DFT results

CuNiCo₁₀ in P3m1, no. 156, -0.8% biaxial strain in the (0001) plane / GGA-PBE / volume 10.9 Å³ per atom
double perovskite MoCaBa₂O₆ / SCAN / volume 14.7 Å³ per atom; vs expt.: volume 14.71 Å³/atom (diffraction)
Al₃As₂Sb in P3m1, no. 156, -3% biaxial strain in the (11-20) plane / PET-OMat-S+D3(BJ) (machine-learned potential) / energy relative to the unstrained cell 18.67 meV/atom / mean in-plane stress, positive in tension -4.011 GPa
GaPNSb in P3m1, no. 156 / DFT-LDA / density of states within about 0.2 eV of the Fermi level 0.263 states/eV per atom / mean Fermi velocity 11.69 10⁵ m/s
wurtzite aluminum antimonide / PET-OMat-S (machine-learned potential) / elastic constant C44 23.97 GPa / Poisson's ratio (Hill average) 0.253 / Vickers hardness (empirical estimate) 4.204 GPa / longitudinal speed of sound in a polycrystal 4.540 km/s / transverse speed of sound in a polycrystal 2.611 km/s / elastic Debye temperature 277.1 K; vs expt.: AlSb (F-43m): Poisson's ratio 0.268 (isotropic average of measured elastic constants), Knoop hardness 4 GPa, longitudinal speed of sound 4.85 km/s (298 K), transverse speed of sound 2.84 km/s, Debye temperature 292 K
ZrAu₂CaSe₄ in I4̄m2, no. 119 / DFT-LDA / density of states within about 0.2 eV of the Fermi level 0.307 states/eV per atom
fluorite-type Ga₂Au / PET-OMat-S (machine-learned potential) / longitudinal speed of sound in a polycrystal 3.365 km/s / transverse speed of sound in a polycrystal 1.397 km/s / elastic Debye temperature 173.8 K; vs expt.: Debye temperature 192 K (calorimetric, specific heat at 1.4-4.2 K)
La2GeSiO7 in Cm / WC / formation energy -2.83 eV per atom
Al₄AgPd in R3̄m, no. 166, at 7.5 GPa / DFT-LDA / calculated band gap 0.00 eV
tin diselenide, atomically thin sheet / r²SCAN / ionization energy 6.37 eV
Co₂RuNb in Pmm2, no. 25, +1% uniaxial strain along [100] / PET-OMat-S (machine-learned potential) / volume 13.1 Å³ per atom
chalcopyrite copper gallium diselenide, +0.5% uniaxial strain along [110] / GGA-PBEsol / lowest optical phonon at the zone centre (negative if imaginary) 63.19 cm⁻¹
zincblende copper(I) chloride / SevenNet-0 (machine-learned potential) / longitudinal speed of sound in a polycrystal 4.312 km/s / transverse speed of sound in a polycrystal 1.704 km/s / elastic Debye temperature 212.4 K; vs expt.: longitudinal speed of sound 3.512 km/s (zincblende, Hill average from single-crystal stiffnesses, ultrasonic pulse), transverse speed of sound 1.456 km/s (zincblende, Hill average from single-crystal stiffnesses, ultrasonic pulse), Debye temperature 180.4 K (from elastic constants)
ordered NaCl₀.₈Br₀.₂ in R3̄m, no. 166, -1.5% biaxial strain in the (0001) plane / optB88-vdW / mean in-plane stress, positive in tension -0.750 GPa
InGe in Pm3̄m, no. 221 / SCAN / volume 21.9 Å³ per atom
cubic calcium titanate / r²SCAN (remark: without LO-TO splitting) / highest zone-center phonon 589 cm⁻¹
hexagonal GaInO₃ in P6₃/mmc, no. 194 / AM05 / calculated smallest direct gap 1.777 eV; vs expt.: GaInO3 (β-Ga2O3 type, C2/m): band gap 3.3 eV (approximate)
chromium vanadate in P4̄2₁m, no. 113, -2.4% biaxial strain in the (100) plane / GGA-PBE / lattice constant c 5.612 Å / density 4.747 g/cm³ / mean distance to the nearest neighbour 1.877 Å / shortest distance from Cr to its first shell of neighbours 1.918 Å / longest distance from Cr to its first shell of neighbours 1.938 Å / strain normal to the (100) plane 2.864 %
calcite-type aluminum orthoborate, +3% biaxial strain in the (0001) plane / vdW-DF-C09 / volume 8.3 Å³ per atom; vs expt.: unstrained AlBO3 (R-3c): volume 7.91 Å³/atom (diffraction)
face-centered cubic hafnium / GGA-PBE / volume 22.6 Å³ per atom; vs expt.: Hf (P63/mmc): volume 22.38 Å³/atom (diffraction)
ordered Sn₀.₅Ge₀.₂₅Si₀.₂₅ in Pmm2, no. 25 / DFT-LDA (remark: doubtful) / density of states within about 0.2 eV of the Fermi level 0.070 states/eV per atom
TaZrSi₂ in Pmmm, no. 47 / GGA-PBE / density of states within about 0.2 eV of the Fermi level 0.499 states/eV per atom / mean Fermi velocity 5.797 10⁵ m/s
rocksalt tin telluride in Fm3̄m, no. 225 / WC / bulk modulus 48 GPa; vs expt.: bulk modulus 42 GPa (NaCl type, mean cation polyhedral modulus, equals crystal's by symmetry)
AgZr₂ in I4/mmm, no. 139 / EAM (force field) (remark: doubtful: it relaxed to a cell whose proportions differ from the given one's by over 8%) / volume 21.4 Å³ per atom; vs expt.: volume 21.08 Å³/atom (diffraction)